At the PBEsol+D3(BJ) level, tetragonal Tl3BiSe4 (I4/mmm, No. 139) shows a mean atomic volume of 25.9 Å³ per atom.
At the PET-MAD-S 1.6+D3(BJ) (machine-learned potential) level, tetragonal BaYSe2F (P4/mmm, No. 123) shows a bulk modulus B of 59 GPa.
At the SevenNet-l3i5 (machine-learned potential) level, rhombohedral CdAl4As4S (R3m, No. 160) shows a formation energy from the elements of -0.55 eV/atom.
At the r2SCAN level, orthorhombic YAlO3 (yttrium orthoaluminate) (Pnma, No. 62) (-1.6% equibiaxial strain in (001)) shows a lowest optical phonon frequency at Γ (imaginary shown as negative) of 132.2 cm^-1, a mean electronic dielectric constant ε_∞ of 3.862 and a n_avg (long-wavelength limit, mean over directions) of 1.965. Experimentally, unstrained YAlO3 (orthorhombic distorted perovskite (Pbnm), Pnma) has an electronic permittivity of 3.7 (single crystal, along c, 300 K, spectroscopic ellipsometry). Experimentally, unstrained YAlO3 (orthorhombic, Pnma) has a refractive index of 1.938 (single crystal, at 589 nm, birefringent).
At the HSE06 level, monoclinic Cs2RbKCl4 (P2/m, No. 10) shows a calculated bandgap energy of 6.20 eV.
At the TPSS level, hcp silver (biaxially strained by +2% in the (11-20) plane, cell otherwise fixed) shows a DOS near E_F (about ±0.2 eV) of 0.283 states/eV per atom and a mean magnitude of the group velocity on the Fermi surface of 13.62 10⁵ m/s.
At the r2SCAN level, tetragonal Co2HfSi2 (I4/mmm, No. 139) (-1.5% equibiaxial strain in (100)) shows an electron-phonon coupling parameter of 0.219 and an electron MFP at room temperature of 11.57 nm.
At the PET-OMAD-S (machine-learned potential) level, trigonal Al6P2AsSb3 (P3m1, No. 156) (-1.5% equibiaxial strain in (11-20)) shows a lowest optical phonon frequency at Γ (imaginary shown as negative) of 33.41 cm^-1.